First-principles data

| formula | symmetry | case | expt. | theory | remark | cell volume per atom [Å3/atom] |
|---|---|---|---|---|---|---|
| Mn2Fe4PtNi5 | Pmm2 | - | - | DFT-r2SCAN | doubtful: it relaxed to a cell whose proportions differ from the given one's by over 8% | 12.1 |
| ZnCu2GeS2Se2 | Fmm2 | - | - | DFT (LDA) | - | 19.7 |
| Sc2S2Se | R-3m | - | - | rev-vdW-DF2 | - | 22.2 |
| Co2FeB | Pnma | - | - | PET-OMat-S (machine-learned potential) | - | 9.5 |
| Nb2TiGe2 | P4/mbm | - | - | DFT-r2SCAN | - | 16.4 |
| MgGeSbAs | C2 | - | - | DFT-PBEsol | - | 27.7 |
| Sn3Ge7Si2 | Cm | +1% (010) biaxial strain | - | DFT-PBEsol | - | 25.2 |
| Ti4CaSrO8 | Amm2 | - | - | DFT-r2SCAN | - | 11.0 |
| C4H16Cl6N2Pt | Immm | under uniaxial strain of -1.6% in the [100] direction | - | rVV10 | - | 13.1 |
| HfSe | Cmcm | - | - | DFT-r2SCAN | - | 19.1 |
| Sn2CdNiU2 | P-6m2 | - | - | DFT-r2SCAN | doubtful | 21.6 |
| Al7Ti | Fm-3m | - | - | DFT (LDA) | - | 15.4 |
| V2TiSi2C5 | P3m1 | +1% biaxial strain in the (0001) plane | - | DFT-r2SCAN | - | 11.5 |
| PdFe3Ir3 | Cmcm | under 6 GPa | - | PET-OMat-S (machine-learned potential) | - | 12.7 |
| SnBeLi2Se4 | I-4 | under 1.5 GPa | - | rev-vdW-DF2 | - | 22.3 |
| Cu2Fe4Ti5Sc | I4/mmm | - | - | DFT-PBEsol | - | 13.3 |
| Cr2Mo3C2N3 | I4mm | - | - | PET-OMat-S (machine-learned potential) | - | 9.8 |
| NiPt2Co3Pd2 | I-4m2 | +0.75% (100) biaxial strain | - | EAM (force field) | - | 13.0 |
| Zn3Sc2Hf | P4/mmm | - | - | DFT-PBEsol | - | 17.7 |
| La2Te3 | Fddd | - | - | DFT-PBEsol | - | 39.8 |
| C10H14MgN4O8 | P-1 | - | volume = 9.69 Å³/atom (293 K, diffraction) | SevenNet-l3i5+D3(BJ) (machine-learned potential) | - | 9.1 |
| Pb2SeS | P4/mmm | -1.5% biaxial strain in the (001) plane | - | DFT (LDA) | - | 25.5 |
| Ga4AgPd3Ca2 | P-4m2 | -0.5% (001) biaxial strain | - | PET-OMAD-S (machine-learned potential) | - | 18.7 |
| CuPtZr4 | I422 | - | - | SevenNet-l3i5 (machine-learned potential) | - | 19.9 |